compound & symmetry & case & lab value & functional & volume [Å³/atom] \\
\hline
monoclinic Cu$_{2}$NiSn & Pm & - & Cu2NiSn (Fm-3m): volume 13.26 Å³/atom (diffraction) & PET-OMat-S (machine-learned potential) & 14 \\
TiTa2Co9 & P4/mmm & at 10 GPa & - & EAM (force field) & 12 \\
tetragonal strontium aluminum niobate & P4/mmm & - & - & SevenNet-l3i5 (machine-learned potential) & 13 \\
orthorhombic AlB$_{5}$P$_{6}$ & Amm2 & at a pressure of 1 GPa & - & GFN1-xTB (tight binding) & 17 \\